crystal; space group; case; functional; remark; result; experiment
iridarsenite (IrAs₂); -; on the r2SCAN structure; evGW0; -; calculated least direct gap 1.60 eV; -
LiZnN; F-43m; -; revPBE; -; energy of formation -0.15 eV per atom; formation enthalpy = -137 kJ/mol, or -0.475 eV/atom (powder, high-temperature oxide melt drop solution calorimetry)
MnP-type IrSi; Pnma, #62; -; vdW-DF2; -; "lattice constant a 5.662 Å; lattice constant b 3.566 Å; lattice constant c 6.296 Å"; a = 5.558, b = 3.211, c = 6.273 Å (diffraction, on the paper's own axes)
CeNiC2; Amm2; -; OFR2; -; "isotropic shear modulus 65.9 GPa; isotropic Young's modulus 174 GPa; isotropic Poisson's ratio 0.322; elastic constant C11 206 GPa; elastic constant C12 77.6 GPa; elastic constant C13 113 GPa"; -
RbScSe₂O₆; P6₃mc, #186; -; r2SCAN; -; volume 16.8 Å³ per atom; volume = 16.57 Å³/atom (298 K, diffraction)
pyrochlore Y2Ti2O7; Fd-3m; on the r2SCAN structure; HSE06; -; calculated band gap 4.50 eV; -
orthorhombic SnCd₂O₄; -; on the r2SCAN structure; QSGW with the vertex; -; calculated band gap 3.03 eV; -
perovskite ScTbO₃; -; on the r2SCAN structure; G0W0@PBE; 4f levels left out; calculated band gap 6.98 eV; ScTbO3 (Pnma): band gap = 5.61 eV (film, ellipsometry)
bixbyite In₂O₃; -; -; HSE06; -; calculated least direct gap 2.67 eV; band gap = 2.8 eV (cubic)
BiMn2O5; Pbam; -; vdW-DF3-opt2; -; "lattice constant a 7.473 Å; lattice constant b 8.585 Å; lattice constant c 5.723 Å"; a = 7.53, b = 8.528, c = 5.754 Å (orthorhombic Pbam, phase P1 (magnetic ground state), 10 K, synchrotron powder XRD, on the paper's own axes)
diamond cubic Si; Fd-3m, #227; -; revTPSS; -; bulk modulus 94 GPa; bulk modulus = 100 GPa (cubic)
α-Na2B4O7; P-1; -; vdW-DF3-opt2; -; "lattice constant a 6.526 Å; lattice constant b 8.589 Å; lattice constant c 10.457 Å; cell angle α 93.33 degrees; cell angle β 94.87 degrees; cell angle γ 90.60 degrees"; -
cubic NaClO₃; -; -; vdW-DF3-opt2; -; lattice constant a 6.534 Å; a = 6.578 Å (powder, 305 K, X-ray diffraction)
hcp Ru; -; -; r2SCAN; -; "longitudinal speed of sound 7.05 km/s; transverse speed of sound 4.10 km/s; Debye temperature 568 K"; longitudinal speed of sound = 6728 m/s (polycrystal, 293 K), transverse speed of sound = 3.93 km/s (single crystal, 295 K), Debye temperature = 600 K (hexagonal)
ScSmO₃; Pnma, #62; on the r2SCAN structure; G0W0@PBE; 4f levels left out; calculated band gap 6.83 eV; ScSmO3 (Pnma): optical gap = 5.55 eV (from extrapolating the direct absorption edge, at an unstated temperature, by spectroscopic ellipsometry, on a film)
Heusler FeCo₂Ge; Fm-3m, #225; -; RPBE; -; lattice constant a 5.794 Å; a = 5.738 Å
CsGdHgSe3; Cmcm; -; LAK; in its own antiferromagnetic order; net moment 0.00 μB per atom; -
alpha-V₂O₅; -; -; LAK; -; energy of formation -2.52 eV per atom; formation enthalpy = -1551 kJ/mol (orthorhombic, 298 K)
full-Heusler TiRu₂Ge; -; -; LAK; -; volume 14.2 Å³ per atom; -
AlFe; Pm-3m, #221; -; r²SCAN0; in its own antiferromagnetic order; net moment 0.00 μB per atom; -
CuRb₂Cl₄; Cmce, #64; -; r²SCAN+rVV10; -; spin moment of Cu 0.59 μB; -
rocksalt ScN; -; -; r²SCAN+rVV10; -; lattice constant a 4.489 Å; a = 4.502 Å (rocksalt)
cubic GaSb; -; -; PET-OMAD, harmonic, on a structure that the potential relaxed and DFT didn't; -; TO phonon at Γ 214 cm⁻¹; zone-centre TO phonon = 230.5 cm⁻¹ (zincblende, 4.2 K, infrared reflection or Raman)
kyawthuite (BiSbO₄); -; -; r2SCAN; -; static permittivity 19.8; static permittivity = 19.3 (powder, microwave dielectric measurement)